Simulation summary

In the lab, MnGaGe (P4/nmm) shows a net moment of 0.553 μB/atom (at 4.2 K, from the saturation magnetisation). With r²SCAN, we obtain for MnGaGe (P4/nmm) a magnetic moment of 0.00 μ_B/atom.
Calculations on K2EuIO6 (Fm-3m) with r²SCAN (remark: the magnetic order is undecided) yield a magnetic moment of 0.60 μ_B/atom.
Calculations on Ta8Os3B6 (Cmmm) with GGA-PBE yield a magnetic moment of 0.00 μ_B/atom.
With r2SCAN+U, we obtain for Co6OF11 (Amm2) a magnetic moment of 0.06 μ_B/atom.
Calculations on Lu2Ge3O6N2 (C2/m) with GGA-PBE yield a magnetic moment of 0.00 μ_B/atom.
Calculations on Mo3CS3 (P63/m) with GGA-PBE yield a magnetic moment of 0.00 μ_B/atom.
With r2SCAN+rVV10, we obtain for Ba2AgTa3O10 (C2/m) a magnetic moment of 0.00 μ_B/atom.
With r²SCAN, we obtain for BaZn(CO3)2 (I-42d) a magnetic moment of 0.00 μ_B/atom.
With r2SCAN+rVV10, we obtain for Ba2H2B2O5(OH)2 (C2) a magnetic moment of 0.00 μ_B/atom.
With r²SCAN, we obtain for RbSc(SeO4)2 (P-3) a magnetic moment of 0.00 μ_B/atom.
With HSE06+D3, we obtain for Hg3(AsO4)I (Pc) a magnetic moment of 0.00 μ_B/atom.
Calculations on CsCu2VSe4 (Ama2) with r²SCAN yield a magnetic moment of 0.00 μ_B/atom.